Computed values

r2SCAN meta-GGA run on Cd5ZnS3Se3 [P3m1] finished: V/N = 26.1 Å³/atom
OFR2 run on Pt8Al [No. 139], -2% axial strain in the [001] direction finished: V/N = 14.8 Å³/atom
SevenNet-0 (machine-learned potential) run on SrN [C2/m] finished: V/N = 21.9 Å³/atom
SevenNet-0 (machine-learned potential) run on Ir2CuAl4 [No. 166] finished: V/N = 15.2 Å³/atom
DFT (PBEsol) run on Pb2Zn3S5 [No. 160], at p = 1.5 GPa finished: V/N = 23.4 Å³/atom
DFT (PBEsol) run on CsRbAs2O5 [P1] finished: V/N = 19.1 Å³/atom
r2SCAN meta-GGA run on LuCu2Si [No. 63] finished: V/N = 15.5 Å³/atom
SCAN+rVV10 run on Ti6Bi2P [No. 189] finished: V/N = 17.9 Å³/atom
HSE06 hybrid DFT run on Cr4Zn2CAs [P-3m1] (remark: doubtful) finished: V/N = 15.0 Å³/atom
HSE06 hybrid DFT run on Sr2Pd3ZnGa4 [No. 115] finished: V/N = 20.4 Å³/atom
DFT (PBEsol) run on Mo4Zr [I4/m] finished: V/N = 16.3 Å³/atom
DFT (PBEsol) run on Ti5Ni6Al [No. 71] finished: V/N = 12.9 Å³/atom
HSE06 hybrid DFT run on CsNa2Bi [No. 225] finished: V/N = 34.2 Å³/atom
TPSS run on D022 VAl3, -1% (110) biaxial strain finished: V/N = 14.2 Å³/atom
r²SCAN+rVV10 run on Re2O2BrCl3 [No. 5] finished: V/N = 19.3 Å³/atom
MACE-MPA-0 (machine-learned potential) run on CoCu2O3 [No. 65] (remark: not the ground state) finished: V/N = 10.3 Å³/atom; vs experimental value: CoCu2O3 (Pmmn): volume 9.98 Å³/atom (diffraction)